Computed values

compound & symmetry & functional & calculated minimum direct energy gap [eV] & measured \\
\hline
w-boron nitride & - & HSEsol & 9.902 & BN (hexagonal (h-BN), P63/mmc): smallest direct gap 6.45 eV (film, doped, 300 K, photocurrent excitation spectroscopy) \\
rock-salt PbTe & Fm-3m & optB88-vdW & 0.839 & smallest direct gap 0.32 eV (rocksalt, 300 K) \\